Task: estimate the HSE06 result for Tl2HfBr6 (No. 14).
Answer: calculated minimum direct band gap 3.91 eV

Q: What does r²SCAN+rVV10 give for Pr2O2Te (I4/mmm)?
A: The formation energy from the elements is -3.18 eV/atom.

Q: What does r²SCAN give for ordered K0.5Na0.5VO3 (No. 5)?
A: The total magnetic moment per atom is 0.00 μB/atom.

Q: What does a test of r²SCAN's magnetic order (no splitting calculated) give for CaFeSiN3 (No. 9)?
A: The average altermagnetic splitting ⟨ΔE⟩ from HSE06 is 0.000 eV.

Task: estimate the r²SCAN+rVV10 result for Na2ReCl6 (No. 2).
Answer: total magnetic moment per atom 0.00 μB/atom

Task: estimate the HSEsol result for GeTe (No. 198).
Answer: V/N 26.0 Å^3/atom
When GeTe (Fm-3m) is measured, the volume is 26.81 Å³/atom (diffraction).

Q: What does GGA-PBE give for Cs2CdO2 (I4/mmm)?
A: The theoretical density is 4.55 g/cm^3, the E_hull (compound itself excluded from the hull) is -49 meV per atom and the cohesion energy is 2.76 eV/atom.

Task: estimate the r²SCAN+D4 result for Pt5C2O2Cl10 (No. 8).
Answer: total magnetic moment per atom 0.00 μB/atom

Q: What does GGA-PBE give for MnFe2SiO6 (No. 2)?
A: The theoretical density is 4.44 g/cm^3, the E_hull (compound itself excluded from the hull) is 70 meV per atom and the cohesion energy is 5.43 eV/atom.

Task: estimate the r²SCAN result for EuAgIn (No. 44).
Answer: shear modulus μ 21 GPa and Young's modulus of elasticity 55 GPa

Q: What does PBEsol+DMFT at 600 K with a fixed double counting, paramagnetic give for CuAl2-type Zr2Fe (double counting: fixed, kelvin: 600)?
A: The energy gap from paramagnetic DMFT is 0.0 eV, the DMFT mass renormalization is 1.5, the γ per formula unit (DMFT) is 20.3 mJ/(mol K²), the largest dynamically screened local magnetic moment along a single axis in the paramagnetic phase (DMFT) is 0.8 Bohr magnetons and the max. local √⟨m_z²⟩ (DMFT) is 1.95 Bohr magnetons.
When Zr2Fe (I4/mcm) is measured, the band gap is 0 eV (a metal, no gap).

Task: estimate the r²SCAN result for HfRhBi (F-43m).
Answer: theoretical density 12.55 g/cm^3, E_hull (compound itself excluded from the hull) -106 meV per atom and cohesion energy 5.43 eV/atom